Relaxed structures from a DFT study of interstitial Pd in HfSiO4 (I41/amd)

They can include metastable forms and reference structures, such as a clean host or a free molecule. Learned potentials proposed many of the starting structures, and made any amorphous part.

A periodic cell (Hf42O168PdSi42), relaxed in r2SCAN:
253
Lattice="-13.1625 0 5.9708 -6.5812 -13.1625 0 3.2906 3.2906 14.927" pbc="T T T"
O -4.506 -8.213 0.324
Si -3.294 -4.927 0.743
O -6.592 -10.266 1.144
O -6.946 -12.676 1.16
O -9.873 -12.729 1.814
O -3.29 -6.142 1.825
O -3.294 -3.712 1.826
Si -6.581 -4.924 2.24
Hf -3.3 -1.636 2.239
Si -6.609 -11.439 2.272
O -1.222 -1.679 2.645
O -7.798 -8.216 2.654
O -5.366 -8.213 2.661
O -5.368 -1.638 2.655
O -11.944 -11.517 3.314
O -7.798 -4.93 3.316
O -5.364 -4.924 3.317
O -7.821 -11.459 3.355
O -5.425 -11.299 3.434
Hf -9.878 -11.509 3.735
Si -6.586 -8.208 3.74
Hf -9.868 -4.946 3.722
Hf -3.294 -4.928 3.733
Si -6.585 -1.639 3.733
O -9.878 -9.44 4.146
O -9.875 -7.012 4.147
O -3.294 -6.999 4.148
O -9.834 -2.875 4.11
O -3.293 -2.857 4.145
O -3.288 -0.425 4.14
O -13.157 -9.444 4.805
O -6.616 -9.399 4.85
O -13.162 -7.016 4.806
O -6.58 -6.985 4.811
O -6.58 -2.857 4.81
O -6.584 -0.425 4.816
O 0.024 -0.43 4.771
Hf -13.157 -11.513 5.218
Hf -6.589 -11.492 5.237
Si -9.876 -8.228 5.228
Hf -13.168 -4.96 5.215
Hf -6.58 -4.929 5.225
Si -9.862 -1.689 5.22
Si -3.287 -1.639 5.222
O -17.609 -11.285 5.52
O -15.214 -11.459 5.599
O -11.091 -11.518 5.641
O -8.663 -11.519 5.646
O -11.09 -4.941 5.643
O -8.657 -4.945 5.635
O -4.507 -4.928 5.639
O -2.075 -4.935 5.639
O -15.237 -8.22 6.301
O -11.095 -8.235 6.305
O -8.665 -8.221 6.313
O -4.51 -8.218 6.308
O -11.086 -1.872 6.279
O -8.653 -1.679 6.311
O -4.505 -1.641 6.3
O -2.072 -1.633 6.302
Si -9.876 -11.521 6.721
Si -16.425 -11.436 6.683
Hf -13.165 -8.241 6.716
Hf -6.589 -8.217 6.718
Si -9.869 -4.965 6.716
Si -3.291 -4.932 6.718
Hf -13.233 -1.746 6.693
Hf -6.572 -1.64 6.716
O -13.165 -10.303 7.134
O -6.579 -10.299 7.139
O -13.163 -6.179 7.131
O -6.583 -6.146 7.132
O -13.21 -3.773 7.104
O -6.577 -3.717 7.131
O -6.58 0.427 7.141
O 0.005 0.428 7.127
Pd -11.509 0.175 7.452
O -16.441 -10.264 7.813
O -9.873 -10.305 7.801
O -9.878 -6.178 7.797
O -3.292 -6.148 7.798
O -9.826 -3.772 7.825
O -3.286 -3.715 7.796
O -3.291 0.426 7.8
O -9.498 0.49 7.799
Si -13.157 -11.516 8.218
Hf -16.455 -8.208 8.215
Hf -9.878 -8.24 8.212
Hf -3.294 -8.223 8.208
Si -13.169 -4.966 8.212
Si -6.579 -4.933 8.212
Hf -9.802 -1.745 8.234
Hf -3.279 -1.643 8.21
Si 0.003 1.641 8.21
O -14.381 -8.226 8.627
O -11.948 -8.237 8.627
O -7.802 -8.226 8.626
O -5.368 -8.223 8.623
O -11.952 -1.867 8.645
O -7.765 -1.677 8.63
O -5.345 -1.644 8.624
O -1.21 -1.641 8.618
O -14.346 -11.471 9.331
O -11.933 -11.519 9.29
O -14.381 -4.947 9.293
O -11.948 -4.942 9.284
O -7.792 -4.945 9.297
O -5.361 -4.931 9.289
O -1.214 1.642 9.289
O 1.22 1.643 9.29
Hf -16.43 -11.489 9.717
Si -13.164 -8.229 9.706
Si -6.583 -8.226 9.702
Hf -9.87 -4.959 9.711
Hf -3.287 -4.932 9.701
Si -13.174 -1.688 9.706
Si -6.552 -1.649 9.71
Si 0.007 -1.64 9.696
Hf -3.287 1.642 9.704
O -16.44 -9.43 10.131
O -9.873 -9.449 10.12
O -9.876 -7.018 10.119
O -3.297 -7.007 10.112
O -9.831 -2.872 10.127
O -3.284 -2.859 10.115
O -9.896 -0.437 10.087
O -3.283 -0.427 10.116
O -13.156 -9.438 10.794
O -6.582 -9.443 10.78
O -13.164 -7.011 10.784
O -6.58 -7.01 10.783
O -13.201 -2.875 10.815
O -6.564 -2.861 10.789
O -6.571 -0.427 10.781
O 0.007 -0.425 10.777
Hf -13.152 -11.511 11.2
Si -16.454 -8.211 11.204
Si -9.877 -8.234 11.198
Si -3.296 -8.227 11.186
Hf -13.166 -4.946 11.205
Hf -6.579 -4.935 11.197
Si -9.869 -1.637 11.191
Si -3.287 -1.643 11.195
Hf -0.002 1.648 11.191
O -17.664 -11.527 11.623
O -15.238 -11.519 11.608
O -11.089 -4.935 11.606
O -8.655 -4.945 11.609
O -4.507 -4.925 11.602
O -2.073 -4.927 11.604
O -4.504 1.645 11.609
O -2.073 1.649 11.609
O 2.072 1.666 11.611
O -15.237 -8.215 12.281
O -11.093 -8.227 12.277
O -8.662 -8.226 12.276
O -4.508 -8.226 12.275
O -11.086 -1.651 12.267
O -8.652 -1.625 12.27
O -4.504 -1.639 12.273
O -2.073 -1.639 12.275
Hf -13.166 -8.227 12.691
Hf -6.592 -8.218 12.685
Si -9.872 -4.935 12.687
Si -3.291 -4.92 12.68
Hf -13.161 -1.643 12.685
Hf -6.577 -1.642 12.69
Hf -0.002 -1.641 12.683
Si -9.868 1.643 12.696
Si -3.29 1.649 12.688
O -13.167 -10.301 13.106
O -6.59 -10.295 13.102
O -13.162 -6.153 13.103
O -6.588 -6.142 13.093
O -13.158 -3.718 13.108
O -6.583 -3.713 13.1
O -6.584 0.431 13.105
O -0.017 0.433 13.091
O -16.449 -10.299 13.77
O -9.878 -10.297 13.766
O -9.877 -6.15 13.767
O -3.307 -6.137 13.754
O -9.868 -3.716 13.762
O -3.289 -3.707 13.764
O -9.864 0.427 13.775
O -3.293 0.433 13.767
Hf -9.877 -8.223 14.181
Hf -3.313 -8.195 14.164
Si -13.161 -4.935 14.182
Si -6.581 -4.93 14.179
Hf -9.868 -1.645 14.181
Hf -3.291 -1.636 14.18
Si -6.587 1.646 14.186
Si -0.028 1.645 14.172
O -14.383 -8.23 14.595
O -11.951 -8.229 14.595
O -7.811 -8.223 14.593
O -5.397 -8.177 14.554
O -11.939 -1.642 14.589
O -7.797 -1.649 14.59
O -5.364 -1.644 14.592
O -1.221 -1.632 14.595
O -14.377 -4.936 15.26
O -11.944 -4.935 15.26
O -7.797 -4.934 15.258
O -5.364 -4.926 15.258
O -7.802 1.646 15.266
O -5.369 1.647 15.262
O 1.184 1.616 15.253
O -1.235 1.651 15.258
Si -13.167 -8.231 15.674
Si -6.587 -8.218 15.665
Hf -9.869 -4.934 15.671
Hf -3.289 -4.916 15.669
Si -6.581 -1.646 15.669
Hf -9.872 1.645 15.674
Hf -3.301 1.653 15.673
O -16.464 -9.443 16.079
O -9.872 -9.44 16.081
O -9.87 -7.006 16.083
O -9.865 -2.86 16.081
O -3.289 -2.849 16.086
O -9.873 -0.426 16.091
O -3.295 -0.417 16.088
O -13.167 -7.009 16.745
O -6.581 -7.005 16.748
O -13.16 -2.854 16.747
O -6.587 -0.428 16.743
O -13.167 -9.446 16.757
O -6.581 -2.861 16.751
Si -9.868 -8.224 17.16
Hf -13.157 -4.926 17.163
Hf -6.578 -4.937 17.165
Si -9.871 -1.646 17.164
Hf -6.582 1.647 17.168
O -11.079 -4.925 17.568
O -8.65 -4.936 17.575
O -8.657 1.64 17.588
O -4.51 1.661 17.581
O -15.245 -8.239 18.23
O -11.082 -8.228 18.235
O -11.089 -1.655 18.24
O -8.655 -1.646 18.246
Hf -13.156 -8.201 18.645
Si -9.868 -4.939 18.651
Si -9.876 1.654 18.663
O -13.125 -6.108 19.031
O -13.166 -3.696 19.07
O -6.608 2.861 19.113
O -9.915 0.418 19.726
O -9.849 2.855 19.766
Si -13.158 -4.918 20.142
O -11.953 -1.648 20.557

A periodic cell (Hf42O168PdSi42, charge -2), relaxed in r2SCAN with forces of up to 0.10 eV/Å left:
253
Lattice="-13.1625 0 5.9708 -6.5812 -13.1625 0 3.2906 3.2906 14.927" pbc="T T T"
O -4.513 -8.228 0.324
Si -3.282 -4.971 0.744
O -6.544 -10.253 1.141
O -6.394 -12.68 1.18
Pd -2.041 0.11 1.706
O -3.292 -6.181 1.829
O -3.293 -3.785 1.854
Si -6.583 -4.915 2.239
Si -6.506 -11.428 2.256
Hf -3.466 -1.756 2.294
O -5.48 -1.679 2.642
O -7.78 -8.198 2.652
O -5.353 -8.216 2.663
O -1.19 -1.798 2.658
O -7.799 -4.919 3.318
O -5.369 -4.923 3.324
O -7.683 -11.326 3.386
Hf -9.983 -11.508 3.618
O -12.034 -11.033 3.606
Si -6.573 -8.205 3.74
Hf -3.293 -4.959 3.74
Hf -9.873 -4.941 3.728
Si -6.661 -1.637 3.752
O -9.815 -9.426 4.145
O -9.888 -2.868 4.147
O -3.44 -0.448 4.141
O -9.864 -6.993 4.166
O -3.288 -7.014 4.156
O -3.34 -2.891 4.19
O -6.54 -9.395 4.85
O -13.156 -6.97 4.801
O -6.582 -6.984 4.814
O -6.612 -2.856 4.825
O -6.572 -0.423 4.825
O -0.003 -0.426 4.781
O -13.306 -9.349 4.907
Hf -13.165 -11.46 5.232
Hf -6.594 -11.489 5.218
Si -9.861 -8.227 5.227
Hf -13.15 -4.934 5.218
Hf -6.584 -4.925 5.231
Si -9.868 -1.648 5.218
Si -3.327 -1.637 5.235
O -8.636 -11.551 5.649
O -17.662 -11.492 5.615
O -15.242 -11.515 5.622
O -11.08 -4.943 5.636
O -8.648 -4.927 5.644
O -4.509 -4.948 5.649
O -2.073 -4.939 5.638
O -11.11 -11.57 5.727
O -15.259 -8.194 6.331
O -11.087 -8.237 6.302
O -8.651 -8.213 6.319
O -4.497 -8.217 6.315
O -11.074 -1.653 6.307
O -4.514 -1.663 6.345
O -8.653 -1.645 6.299
O -2.08 -1.628 6.282
Si -16.463 -11.515 6.7
Si -9.85 -11.538 6.715
Hf -13.176 -8.218 6.726
Hf -6.576 -8.22 6.729
Si -9.868 -4.936 6.717
Si -3.287 -4.936 6.721
Hf -13.133 -1.697 6.702
Hf -6.581 -1.628 6.725
O -6.574 -10.296 7.14
O -13.166 -6.157 7.138
O -6.578 -6.146 7.138
O -13.106 -3.744 7.115
O -6.575 -3.713 7.138
O 0.012 0.422 7.137
O -13.177 -10.29 7.163
O -6.604 0.415 7.169
O -16.432 -10.302 7.79
O -9.843 -10.31 7.799
O -9.87 -6.151 7.796
O -3.283 -6.151 7.799
O -9.869 -3.72 7.798
O -3.277 -3.72 7.799
O -9.854 0.43 7.787
O -3.254 0.421 7.824
Si -13.155 -11.519 8.219
Hf -16.454 -8.241 8.21
Hf -9.868 -8.237 8.206
Hf -3.284 -8.229 8.217
Si -13.154 -4.942 8.213
Si -6.574 -4.929 8.214
Hf -9.863 -1.638 8.206
Hf -3.29 -1.641 8.217
Si 0.008 1.643 8.21
O -14.38 -8.222 8.636
O -11.943 -8.223 8.628
O -7.791 -8.225 8.634
O -5.358 -8.224 8.628
O -11.923 -1.658 8.629
O -7.797 -1.655 8.628
O -1.214 -1.654 8.616
O -5.361 -1.644 8.641
O -18.453 -11.465 9.298
O -14.363 -11.512 9.31
O -11.934 -11.518 9.29
O -14.374 -4.93 9.289
O -11.943 -4.938 9.295
O -7.793 -4.93 9.289
O -5.355 -4.928 9.288
O -1.204 1.644 9.292
O 1.225 1.642 9.29
Hf -16.427 -11.516 9.711
Hf -9.859 -11.515 9.691
Si -13.158 -8.227 9.706
Si -6.572 -8.228 9.715
Hf -9.866 -4.938 9.702
Hf -3.282 -4.936 9.702
Si -13.142 -1.671 9.705
Si -6.582 -1.644 9.708
Si 0.003 -1.648 9.697
O -16.439 -9.445 10.126
O -9.881 -9.442 10.102
O -9.878 -7.007 10.103
O -3.268 -7.007 10.111
O -9.872 -2.861 10.117
O -3.284 -2.859 10.117
O -9.859 -0.43 10.115
O -3.287 -0.431 10.122
O -6.563 -9.452 10.78
O -13.159 -9.443 10.783
O -13.164 -7.007 10.781
O -6.563 -6.998 10.773
O -13.131 -2.866 10.806
O -6.584 -2.858 10.785
O -6.586 -0.426 10.782
O 0.002 -0.43 10.77
Hf -13.155 -11.514 11.195
Si -16.447 -8.231 11.204
Si -9.87 -8.225 11.184
Si -3.247 -8.228 11.191
Hf -13.158 -4.938 11.203
Hf -6.581 -4.935 11.202
Si -9.871 -1.645 11.196
Si -3.29 -1.645 11.199
Hf -0.001 1.653 11.209
O -17.661 -11.524 11.614
O -15.229 -11.519 11.621
O -11.09 -4.936 11.607
O -8.663 -4.925 11.598
O -4.496 -4.916 11.6
O -2.064 -4.921 11.602
O -4.508 1.638 11.601
O -2.076 1.648 11.59
O 2.076 1.63 11.616
O -8.652 -8.224 12.238
O -4.474 -8.231 12.247
O -15.232 -8.228 12.281
O -11.095 -8.225 12.254
O -11.089 -1.637 12.272
O -8.655 -1.645 12.274
O -4.509 -1.641 12.273
O -2.073 -1.646 12.275
Hf -13.154 -8.219 12.691
Hf -6.56 -8.205 12.728
Si -9.873 -4.932 12.687
Si -3.281 -4.911 12.68
Hf -13.166 -1.635 12.682
Hf -6.581 -1.644 12.688
Hf -0.001 -1.641 12.683
Si -9.871 1.639 12.693
Si -3.286 1.639 12.671
O -13.162 -10.299 13.102
O -6.548 -10.322 13.119
O -13.17 -6.139 13.091
O -6.606 -6.097 13.06
O -13.161 -3.713 13.109
O -6.579 -3.694 13.102
O -6.591 0.429 13.092
O -0.058 0.418 13.075
O -9.866 -10.305 13.736
O -16.455 -10.303 13.767
O -9.882 -6.147 13.76
O -3.273 -6.124 13.75
O -9.873 -3.714 13.759
O -3.283 -3.695 13.759
O -9.869 0.424 13.772
O -3.294 0.428 13.752
Hf -9.873 -8.231 14.184
Hf -3.326 -8.187 14.161
Si -13.154 -4.932 14.183
Si -6.581 -4.918 14.179
Hf -9.87 -1.656 14.186
Hf -3.29 -1.628 14.19
Si -6.597 1.641 14.173
Si 0.021 1.615 14.194
O -11.974 -8.178 14.544
O -7.8 -8.199 14.473
O -5.401 -8.035 14.495
O -14.382 -8.221 14.6
O -1.211 -1.655 14.597
O -11.944 -1.648 14.589
O -7.797 -1.642 14.593
O -5.367 -1.637 14.595
O -5.353 -4.896 15.241
O 1.296 1.372 15.16
O -7.814 1.643 15.248
O -5.387 1.611 15.249
O -14.37 -4.939 15.261
O -11.937 -4.94 15.259
O -7.799 -4.898 15.253
O -1.213 1.609 15.272
Si -6.728 -8.307 15.742
Si -13.146 -8.222 15.664
Hf -9.853 -4.984 15.686
Hf -3.295 -4.913 15.666
Si -6.583 -1.644 15.676
Hf -9.878 1.645 15.675
Hf -3.33 1.699 15.653
O -10.127 -9.452 16.009
O -16.437 -9.443 16.077
O -9.787 -7.035 16.067
O -9.873 -2.869 16.084
O -3.28 -2.845 16.09
O -9.867 -0.432 16.087
O -3.304 -0.418 16.079
O -13.159 -9.449 16.727
O -13.129 -7.01 16.749
O -6.599 -6.923 16.703
O -13.159 -2.862 16.749
O -6.577 -2.853 16.759
O -6.599 -0.424 16.75
O -7.98 -8.946 16.855
Si -9.585 -8.294 17.155
Hf -6.573 -4.957 17.176
Hf -13.147 -4.941 17.167
Si -9.87 -1.654 17.162
Hf -6.603 1.651 17.157
O -11.081 -4.934 17.573
O -8.657 -4.928 17.609
O -4.578 1.636 17.602
O -8.664 1.675 17.575
O -10.985 -8.318 18.206
O -15.196 -8.225 18.235
O -8.653 -1.651 18.238
O -11.088 -1.632 18.24
Hf -13.061 -8.234 18.633
Si -9.884 -4.924 18.677
Si -9.871 1.657 18.665
O -13.132 -6.147 19.065
O -13.159 -3.719 19.07
O -6.588 2.859 19.07
O -9.793 0.42 19.716
O -9.895 2.861 19.761
Si -13.161 -4.936 20.151
O -11.938 -1.658 20.565

A periodic cell (Hf42O168PdSi42, charge -4), relaxed in r2SCAN:
253
Lattice="-13.1625 0 5.9708 -6.5812 -13.1625 0 3.2906 3.2906 14.927" pbc="T T T"
O -4.5 -8.173 0.318
Si -3.299 -4.927 0.75
O -7.852 -12.312 1.045
O -6.578 -10.226 1.199
O -3.288 -6.14 1.832
O -3.305 -3.714 1.829
O -10.057 -12.756 1.88
Si -6.64 -11.615 2.179
Si -6.583 -4.931 2.236
Hf -3.32 -1.604 2.246
O -5.384 -1.684 2.648
O -1.212 -1.647 2.645
O -7.797 -8.183 2.66
O -5.364 -8.171 2.671
O -11.947 -11.475 3.338
O -7.799 -4.931 3.315
O -5.368 -4.918 3.318
O -7.798 -11.531 3.414
O -5.465 -11.207 3.464
Hf -9.86 -11.523 3.724
Si -6.584 -8.194 3.741
Hf -9.87 -4.943 3.725
Hf -3.289 -4.932 3.72
Si -6.599 -1.654 3.721
O -9.868 -9.432 4.14
O -9.833 -2.874 4.123
O -3.278 -2.867 4.147
O -9.878 -7.004 4.157
O -3.278 -6.975 4.175
O -3.298 -0.438 4.172
O -13.163 -9.433 4.817
O -13.155 -7.005 4.803
O -6.577 -6.964 4.813
O -6.598 -2.862 4.805
O -6.577 -0.436 4.785
O 0.044 -0.439 4.797
O -6.65 -9.356 4.876
Hf -13.177 -11.523 5.232
Hf -6.573 -11.469 5.189
Si -9.885 -8.226 5.227
Hf -13.172 -4.949 5.229
Hf -6.578 -4.919 5.234
Si -9.902 -1.671 5.23
Si -3.279 -1.659 5.231
O -15.239 -11.539 5.546
O -17.569 -11.206 5.493
O -11.09 -11.474 5.618
O -11.091 -4.942 5.642
O -8.657 -4.94 5.642
O -4.503 -4.919 5.642
O -2.066 -4.918 5.645
O -8.664 -11.508 5.682
O -15.229 -8.186 6.304
O -11.105 -8.245 6.306
O -8.681 -8.212 6.323
O -4.501 -8.2 6.32
O -11.137 -1.899 6.251
O -4.494 -1.69 6.305
O -8.667 -1.648 6.304
O -2.066 -1.639 6.312
Si -9.905 -11.512 6.716
Hf -13.183 -8.291 6.74
Hf -6.587 -8.218 6.723
Si -9.874 -4.948 6.72
Si -3.285 -4.927 6.718
Hf -13.267 -1.694 6.704
Hf -6.561 -1.6 6.704
Si -16.397 -11.617 6.78
O -13.315 -10.345 7.127
O -13.162 -6.184 7.139
O -6.581 -6.14 7.137
O -13.195 -3.768 7.102
O -6.565 -3.712 7.124
O -6.401 0.406 7.075
O -0.013 0.42 7.149
O -6.595 -10.281 7.154
Pd -11.524 0.142 7.457
O -9.931 -10.302 7.813
O -16.456 -10.227 7.76
O -9.884 -6.167 7.798
O -3.28 -6.144 7.793
O -9.838 -3.756 7.823
O -3.275 -3.716 7.803
O -3.332 0.424 7.789
O -15.186 -12.315 7.919
Si -13.538 -11.61 8.21
Si -6.632 -11.514 8.211
Hf -16.461 -8.25 8.222
Hf -9.879 -8.233 8.216
Hf -3.268 -8.233 8.209
Si -13.162 -4.96 8.207
Si -6.57 -4.919 8.208
Hf -9.776 -1.683 8.215
Hf -3.278 -1.637 8.209
O -11.949 -8.237 8.629
O -7.802 -8.212 8.616
O -5.357 -8.21 8.628
O -7.723 -1.684 8.612
O -5.316 -1.656 8.645
O -1.21 -1.64 8.625
O -14.376 -8.217 8.661
O -11.904 -1.895 8.671
O -12.098 -11.603 9.249
O -14.376 -4.928 9.289
O -11.943 -4.933 9.288
O -7.787 -4.922 9.286
O -5.35 -4.92 9.282
O -1.278 1.64 9.278
O 1.171 1.651 9.296
Hf -16.498 -11.483 9.586
O -14.362 -11.063 9.574
Hf -10.018 -11.521 9.668
Si -13.149 -8.21 9.73
Si -6.582 -8.217 9.696
Hf -9.866 -4.929 9.705
Hf -3.276 -4.94 9.703
Si -13.14 -1.66 9.69
Si -6.536 -1.635 9.713
Si 0.009 -1.635 9.696
O -16.495 -9.406 10.126
O -9.892 -9.437 10.126
O -9.859 -7.006 10.126
O -3.252 -7.008 10.095
O -9.808 -2.864 10.141
O -3.273 -2.858 10.122
O -9.827 -0.422 10.061
O -3.296 -0.423 10.111
O -6.622 -9.447 10.745
O -6.598 -6.983 10.75
O -13.156 -6.963 10.777
O -13.207 -2.858 10.803
O -6.555 -2.849 10.793
O -6.606 -0.418 10.786
O 0.006 -0.42 10.774
O -13.033 -9.35 10.881
Hf -13.198 -11.453 11.195
Si -16.448 -8.209 11.206
Si -9.862 -8.221 11.213
Si -3.273 -8.236 11.179
Hf -13.163 -4.918 11.202
Hf -6.584 -4.917 11.191
Si -9.85 -1.611 11.178
Si -3.288 -1.635 11.193
Hf -0.043 1.673 11.176
O -17.678 -11.552 11.637
O -11.087 -4.928 11.617
O -8.666 -4.906 11.586
O -4.497 -4.938 11.604
O -2.063 -4.916 11.595
O -2.093 1.649 11.612
O -4.521 1.659 11.589
O 2.051 1.677 11.597
O -15.207 -11.573 11.734
O -4.543 -8.271 12.143
O -15.223 -8.226 12.283
O -11.053 -8.182 12.31
O -8.639 -8.223 12.289
O -11.073 -1.629 12.255
O -8.653 -1.608 12.284
O -4.507 -1.627 12.267
O -2.072 -1.625 12.269
Hf -13.111 -8.209 12.721
Hf -6.549 -8.171 12.691
Si -9.861 -4.928 12.688
Si -3.275 -4.921 12.683
Hf -13.151 -1.615 12.669
Hf -6.581 -1.611 12.688
Hf -0.003 -1.628 12.681
Si -9.893 1.627 12.703
Si -3.311 1.654 12.677
O -6.692 -6.056 13.016
O -13.151 -10.282 13.143
O -6.571 -10.295 13.091
O -13.15 -6.128 13.105
O -13.145 -3.697 13.11
O -6.578 -3.669 13.115
O -6.561 0.422 13.143
O -0.035 0.434 13.085
O -3.29 -3.684 13.737
O -16.49 -10.305 13.777
O -9.89 -10.295 13.764
O -9.826 -6.141 13.772
O -3.241 -6.116 13.764
O -9.859 -3.71 13.764
O -9.92 0.427 13.815
O -3.33 0.435 13.757
Hf -9.728 -8.231 14.216
Si -13.146 -4.915 14.183
Si -6.581 -4.913 14.165
Hf -9.867 -1.632 14.183
Hf -3.297 -1.64 14.184
Si -6.598 1.649 14.198
Si -0.056 1.65 14.163
Hf -3.247 -8.198 14.301
O -5.381 -7.78 14.31
O -7.646 -8.311 14.633
O -14.341 -8.212 14.591
O -11.892 -8.21 14.614
O -11.935 -1.647 14.591
O -7.802 -1.642 14.604
O -5.365 -1.641 14.601
O -1.225 -1.626 14.595
O -5.356 -4.918 15.233
O -1.275 1.632 15.233
O -14.365 -4.916 15.255
O -11.924 -4.923 15.255
O -7.781 -4.936 15.266
O -7.822 1.637 15.272
O -5.384 1.648 15.279
O 1.133 1.604 15.265
Si -6.207 -8.318 15.676
Si -13.123 -8.222 15.679
Hf -3.271 -4.96 15.668
Hf -9.847 -4.936 15.675
Si -6.582 -1.652 15.68
Hf -9.907 1.656 15.677
Hf -3.317 1.655 15.671
O -16.412 -9.44 16.045
O -9.837 -9.445 16.091
O -9.81 -7.006 16.076
O -9.855 -2.859 16.087
O -3.289 -2.848 16.078
O -9.88 -0.427 16.104
O -3.305 -0.421 16.085
O -13.159 -9.452 16.738
O -13.153 -6.987 16.735
O -13.153 -2.85 16.746
O -6.43 -7.05 16.757
O -6.578 -2.87 16.756
O -6.594 -0.432 16.753
Si -9.842 -8.22 17.168
Hf -6.55 -4.994 17.152
Hf -13.141 -4.929 17.168
Si -9.871 -1.647 17.172
Hf -6.607 1.664 17.182
O -11.054 -4.917 17.56
O -8.632 -4.947 17.581
O -8.686 1.657 17.602
O -4.524 1.654 17.574
O -15.234 -8.252 18.218
O -11.083 -8.217 18.202
O -11.093 -1.662 18.241
O -8.656 -1.644 18.251
Hf -13.173 -8.184 18.696
Si -9.852 -4.935 18.66
Si -9.914 1.67 18.673
O -13.081 -6.067 19.012
O -13.163 -3.677 19.073
O -6.635 2.844 19.082
O -9.954 0.413 19.706
O -9.93 2.861 19.79
Si -13.15 -4.906 20.148
O -11.959 -1.642 20.56
